DFT results

According to r2SCAN+D3(BJ), CuGaO2 [P4mm] (remark: doubtful: it includes the strain energy of another functional's geometry) has a heat of formation of -0.82 eV atom⁻¹. According to DFT-LDA, SiWO5 [I4mm] has a calculated VBM–CBM gap of 1.75 eV. At the r2SCAN meta-GGA level, a nanosheet of HfS$_2$ shows an ionization potential of 6.73 eV. At the LAK level, Bi$_2$S$_3$ [R$\bar{3}$m, #166] (remark: doubtful: it includes the strain energy of another functional's geometry) shows a heat of formation of -0.36 eV atom⁻¹. Measurements on Bi2S3 (bismuthinite, Pnma) find a formation enthalpy of -34.2 kcal/mol. According to r2SCAN meta-GGA, Sc$_3$CoC$_4$ [Immm, #71] (uniaxial strain ε = -1% along [100]) has an a of 3.406 Å, a cell length b of 4.334 Å, a cell length c of 11.97 Å, a density of 4.546 g cm⁻³, an average nearest-neighbor distance of 1.870 Å and a shortest Sc nearest-neighbour distance of 2.361 Å. Measurements on Sc3CoC4 (high-temperature orthorhombic, Immm) find a = 3.395, b = 4.375, c = 11.997 Å (single crystal, 300 K, single-crystal X-ray diffraction, on the paper's own axes). At the DFT (PBE) level, Ba$_2$ZrPbO$_6$ [Fm$\bar{3}$m, #225] (under 5 GPa pressure) shows an a of 8.442 Å, a density of 7.387 g cm⁻³, an average nearest-neighbor distance of 2.263 Å and a mean bond length between the Pb site and its 6 nearest neighbours of 2.147 Å. According to r2SCAN meta-GGA, C14 HfOs$_2$ (uniaxial strain ε = -0.75% along [11$\bar{2}$0]) has a DOS near E$_F$ (about ±0.4 eV) of 0.818 states/eV per atom, a ΔE vs. the undeformed cell of 0.949 meV per atom and a uniaxial tensile stress (negative in compression) of -2.385 GPa. At the DFT (PBEsol) level, CoNiGeSi [Pmm2] (+2.4% uniaxial strain along [001], other dimensions held) shows a calculated VBM–CBM gap of 0.00 eV. According to r2SCAN meta-GGA, MgCN$_2$ [R$\bar{3}$m, #166] has an atomic volume of 10.8 Å³ per atom. At the r2SCAN meta-GGA level, AgCuAl [Imm2, #44] (under 3 GPa pressure) shows a DOS near E$_F$ (about ±0.2 eV) of 0.204 states/eV per atom and an average band velocity magnitude at E$_F$ of 11.79 10⁵ m/s. According to DFT (PBEsol), Ni$_4$AlAs$_3$ [P$\bar{6}$m2, #187] (uniaxial strain ε = -1.5% along [0001]) has an average transverse strain of 0.487 %. At the rev-vdW-DF2 level, CdSiSe$_2$ [P$\bar{6}$m2, #187] shows a DOS near E$_F$ (about ±0.2 eV) of 0.254 states/eV per atom.